At the r²SCAN+rVV10 level, Cd1 O1 (0001) (space group P63/mmc, hexagonal) (d_slab = 4.7 Å) shows a calculated lowest direct band-gap energy E_dir of 0.925 eV. As measured, bulk Cd1 O1 (Fm-3m) has a smallest direct gap of 2.28 eV (100 K, thermoreflectance).

According to HISS, Ir1 La1 Zn1 (space group Pnma, orthorhombic) has a N(E) within ~0.4 eV of EF of 0.393 states/eV per atom.

At the rVV10 level, Bi1 S7 Ta4 (space group R-3m, rhombohedral) (two widely spaced dopants) shows a N(E) within ~0.4 eV of EF of 0.532 states/eV per atom.

According to SCAN+rVV10, AgHg3SbO6 (space group R-3c) has a volume of 15.1 A^3/atom. In experiments on AgHg3SbO6 (R-3c), the volume is 15.32 Å³/atom (293 K, diffraction).

According to LDA, a neutral V-on-Se antisite (site 2 of 3) in Mo3VS5Se3 (space group Pm) (24-atom cell, from the pure elements) (remark: doubtful: it includes the strain energy of another functional's geometry) has a defect formation energy of 2.78 eV.

At the vdW-DF3-opt1 level, Au4 Ti1 (space group C2/m, monoclinic) shows a N(E) within ~0.4 eV of EF of 0.740 states/eV per atom.

According to PBEsol, a neutral rhodium vacancy (V_Rh) (site 1 of 3) in Cu1 Rh5 Ti4 (space group P4/mmm, tetragonal) (simulation box of 40 atoms) has a N(E) within ~0.4 eV of EF of 0.765 states/eV per atom.

According to PBEsol, molybdenum substituting for niobium (Mo_Nb) (site 3 of 5) in Nb14 Sn1 V1 (space group P4/mmm, tetragonal) (1-in-28 replacement) has a N(E) within ~0.4 eV of EF of 1.107 states/eV per atom.